DFT-PBEsol predicts that BaLa2ZrO6 in P21/c (-2% uniaxial strain along [010]) has an atomic volume of 16.8 A^3/atom.
LDA (VWN) predicts that SnGe2O6 in C2 has a calculated minimum direct band gap of 2.536 eV.
DFT-PBEsol predicts that rock salt ScN in Fm-3m (biaxially strained by +4.5% in the (001) plane, cell otherwise fixed) has a mean nearest-neighbor separation of 2.236 Å, a shortest center-to-vertex distance in the N coordination polyhedron of 2.236 Å and a maximum distance from N to its first-shell neighbors of 2.337 Å.
Experimentally, CsAlSiO4 (Pna21) has a volume of 16.22 Å³/atom (diffraction). SevenNet-l3i5 (machine-learned potential) gives CsAlSiO4 in P63 an atomic volume of 16.6 A^3/atom.
rev-vdW-DF2 gives CdTiCl6 in R-3m a D_calc of 2.468 g/cm3, a mean nearest-neighbor separation of 2.396 Å, a lattice parameter a of 11.62 Å, a c-axis lattice parameter of 6.438 Å and an average distance from the Ti site to its 6 nearest neighbors of 2.359 Å.
SevenNet-0 (machine-learned potential) predicts that ordered Ga0.5Al0.5Bi in P-4m2 (shear strain of +3% between the [100] and [001] directions) has a strain energy per atom of 1.142 meV atom⁻¹ and a shear stress component of 0.359 GPa.
In the lab, unstrained SiC (2H, P63mc) shows a band gap of 3.3 eV (indirect). PBE0@PBE predicts that wurtzite SiC (ε_[11-20] = -1%, uniaxial) has a calculated bandgap energy of 3.74 eV.
DFT-PBEsol predicts that hexagonal InGaO3 in P63/mmc (biaxially strained by +2% in the (0001) plane, cell otherwise fixed) has a conduction-band effective mass of 0.17 m_0.
r2SCAN+SOC gives ordered Mo0.2W0.8Ge0.6Si1.4 in Cm (remark: doubtful: it includes the strain energy of another functional's geometry) an E_f of -0.18 eV per atom.
DFT-PBEsol predicts that ordered Ta0.25Nb0.75P in Pmm2 has a D_calc of 7.577 g/cm3, a mean nearest-neighbor separation of 2.483 Å, a lattice parameter a of 3.508 Å, a lattice constant b of 11.49 Å, a c-axis lattice parameter of 6.344 Å and an average distance from the P site to its 6 nearest neighbors of 2.539 Å.
DFT-r2SCAN predicts that YHF in F-43m (at 8 GPa) (remark: without LO-TO splitting) has a highest phonon wavenumber at q = 0 (without LO–TO splitting) of 1053 cm⁻¹.
GFN1-xTB (tight binding) predicts that NbW2MoS8 in P3m1 has an atomic volume of 17.0 A^3/atom.
rVV10 gives ordered PbGeSeTe0.5S0.5 in Pm an atomic volume of 28.7 A^3/atom.
DFT-PBEsol gives a 2D form of MoTe2 (strained -3% along both in-plane axes) a mean nearest-neighbor separation of 2.699 Å, a vertical distance between the top and bottom atoms of 4.171 Å, a shortest center-to-vertex distance in the Te coordination polyhedron of 2.669 Å and a maximum distance from Te to its first-shell neighbors of 2.764 Å.
Stillinger-Weber (force field) gives ordered CdS0.5Te0.5 in P-4m2 ((110) biaxial strain, ε = +0.5%) an atomic volume of 29.3 A^3/atom.
In the lab, Mg0.5Zn0.5O (alloy, P63mc) shows a band gap of 4.5 eV (film). DFT-r2SCAN gives ordered Mg0.5Zn0.5O in Cm ((100) biaxial strain, ε = +2%) a calculated minimum direct band gap of 2.525 eV.
DFT-PBE gives Bi4PO4Cl in C2/m an atomic volume of 19.5 A^3/atom.
MACE-MPA-0 (machine-learned potential) predicts that Pt2GeSi in Pmc21 (-1.5% biaxial strain in the (001) plane) has a strain energy per atom of 5.005 meV atom⁻¹ and an average in-plane stress (σxx + σyy)/2 (tensile > 0) of -3.378 GPa.
PBE0@PBE predicts that Cs2HfI6 in Fm-3m ((110) biaxial strain, ε = +2%) has a calculated bandgap energy of 3.96 eV.
DFT-PBE predicts that MnCoGa2 in P4/mmm has a DOS near EF (about ±0.2 eV) of 0.437 states/eV per atom, a ⟨vF⟩ of 4.340 10⁵ m/s, a spin polarization near EF of -15.95 % and a largest local spin magnetic moment μ_spin of 2.385 Bohr magnetons.
DFT (LDA) predicts that TiCr3Al2C2 in P3m1 has a DOS near EF (about ±0.2 eV) of 0.592 states/eV per atom.
DFT (LDA) gives a 2D form of GeSe (uniaxial strain εxx = +0.75%, x ∥ shortest lattice vector) (remark: without LO-TO splitting) a highest phonon wavenumber at q = 0 (without LO–TO splitting) of 238 cm⁻¹.
DFT (LDA) predicts that ordered GaP0.25As0.25Sb0.5 in P1 has a calculated bandgap energy of 0.00 eV.
PBE+D2 gives antifluorite Li2Se in Fm-3m a wavenumber of the lowest-lying optical phonon at the Brillouin zone centre (negative if imaginary) of 329.7 cm⁻¹, a one-third of the trace of the high-frequency dielectric tensor of 4.339, a directionally averaged long-wavelength refractive index of 2.083 and a Δn (ne − no) of 0.000.